Calculated properties

| Formula | Symmetry | Case | Functional | Remark | Result | observed |
|---|---|---|---|---|---|---|
| Sr2CoPO6 | Fm-3m | - | vdW-DF2 | - | density of states within about 0.2 eV of the Fermi level 0.476 states/eV per atom; spin polarisation near the Fermi level -99.87 %; largest spin moment on one atom 2.789 μB | - |
| Pd7PbSb2 | Fmmm | on the lattice of Pd7PbAs2 | r2SCAN meta-GGA | doubtful | density of states within about 0.2 eV of the Fermi level 0.396 states/eV per atom | - |
| orthorhombic VNb | Pmm2, orthorhombic | - | DFT (PBEsol) | - | density of states within about 0.2 eV of the Fermi level 1.608 states/eV per atom; shear modulus (Hill average) 24.21 GPa; Young's modulus (Hill average) 69.57 GPa; Poisson's ratio (Hill average) 0.437; longitudinal speed of sound in a polycrystal 5.267 km/s; transverse speed of sound in a polycrystal 1.761 km/s | VNb (alloy, Im-3m): shear modulus 39.7 GPa (Hill average of constants from in-situ neutron diffraction), Young's modulus 109.7 GPa (Hill average of constants from in-situ neutron diffraction), Poisson's ratio 0.381 (Hill average of constants from in-situ neutron diffraction) |
| Pb2FeMoO6 | Fm-3m | - | LDA (VWN) | - | density of states within about 0.2 eV of the Fermi level 0.200 states/eV per atom; spin polarisation near the Fermi level -97.73 %; largest spin moment on one atom 3.685 μB | - |
| SrNiPdSi | P-6m2 | - | r2SCAN meta-GGA | - | density of states within about 0.2 eV of the Fermi level 0.521 states/eV per atom; energy relative to the R3m structure -1.05 meV/atom | - |
| tetragonal Ti3Mo4 | I4/mmm, tetragonal | (001) biaxial strain, ε_∥ = +1.6%, ε_⊥ = 0 | MS-PBEl | - | density of states within about 0.2 eV of the Fermi level 1.059 states/eV per atom | - |
| CsMoSeO6 | P312 | - | r2SCAN meta-GGA | - | density of states within about 0.2 eV of the Fermi level 0.184 states/eV per atom | - |
| monoclinic Ti3VB4 | Cm, monoclinic | - | r2SCAN meta-GGA | - | density of states within about 0.2 eV of the Fermi level 0.452 states/eV per atom | - |
| tetragonal Ru8Cu | I4/mmm, tetragonal | - | DFT (PBEsol) | - | density of states within about 0.2 eV of the Fermi level 0.882 states/eV per atom; shear modulus (Hill average) 179.7 GPa; Young's modulus (Hill average) 451.8 GPa; elastic constant C11 557.7 GPa; elastic constant C12 153.2 GPa; elastic constant C13 218.7 GPa | - |
| Pt3Cu2 | R-3m | - | DFT (PBEsol) | - | density of states within about 0.2 eV of the Fermi level 0.826 states/eV per atom | - |
| C11b Cr2Al | I4/mmm | -2% uniaxial strain along [100] | MS-B86bl | - | density of states within about 0.2 eV of the Fermi level 0.755 states/eV per atom; mean Fermi velocity 3.114 10⁵ m/s | - |
| 2H-NbSe2 | P63/mmc | +1% uniaxial strain along [11-20] | TPSS | - | density of states within about 0.2 eV of the Fermi level 0.953 states/eV per atom | - |
| orthorhombic Ti5Pt | Cmmm, orthorhombic | - | r2SCAN meta-GGA | - | density of states within about 0.2 eV of the Fermi level 1.173 states/eV per atom | - |
| rhombohedral Pt3Cu4 | R3m, rhombohedral | +1% (0001) biaxial strain | r2SCAN meta-GGA | - | density of states within about 0.2 eV of the Fermi level 0.474 states/eV per atom; energy relative to the unstrained cell 3.056 meV/atom; mean in-plane stress, positive in tension 3.498 GPa | - |
| NiAg3O6 | Cmmm | - | HSE06 hybrid DFT | - | density of states within about 0.2 eV of the Fermi level 0.312 states/eV per atom | - |
| ZrGaSn2 | I4/mmm | - | vdW-DF2 | - | density of states within about 0.2 eV of the Fermi level 0.653 states/eV per atom; mean Fermi velocity 4.602 10⁵ m/s | - |
| monoclinic BaIn4Sb2 | C2/m, monoclinic | - | DFT-LDA | - | density of states within about 0.2 eV of the Fermi level 0.306 states/eV per atom | - |
| TiSe2 | R-3m | - | r2SCAN+rVV10 | - | density of states within about 0.2 eV of the Fermi level 0.220 states/eV per atom | - |
| tetragonal NbNiGe | P4/nmm, tetragonal | - | DFT (PBEsol) | - | density of states within about 0.2 eV of the Fermi level 0.843 states/eV per atom | - |
| cubic MoPt3 | Pm-3m, cubic | -0.75% (001) biaxial strain | DFT (PBEsol) | - | density of states within about 0.2 eV of the Fermi level 1.154 states/eV per atom; mean Fermi velocity 3.005 10⁵ m/s; spin polarisation near the Fermi level 12.63 %; largest spin moment on one atom 1.159 μB; energy relative to the unstrained cell 1.981 meV/atom; mean in-plane stress, positive in tension -2.629 GPa | - |
| tetragonal CuPtPd4Au2 | I4/mmm, tetragonal | - | DFT-LDA | - | density of states within about 0.2 eV of the Fermi level 1.005 states/eV per atom | - |
| trigonal Cr2Mn4Al3 | P-3m1, trigonal | - | PBEsol+SOC | - | density of states within about 0.2 eV of the Fermi level 0.609 states/eV per atom | - |
| Ta3Rh3Cu4 | P3m1 | - | DFT-LDA | - | density of states within about 0.2 eV of the Fermi level 1.023 states/eV per atom | - |
| tetragonal Li3BiSe4 | I4/mmm, tetragonal | - | MS2 | - | density of states within about 0.2 eV of the Fermi level 0.799 states/eV per atom | - |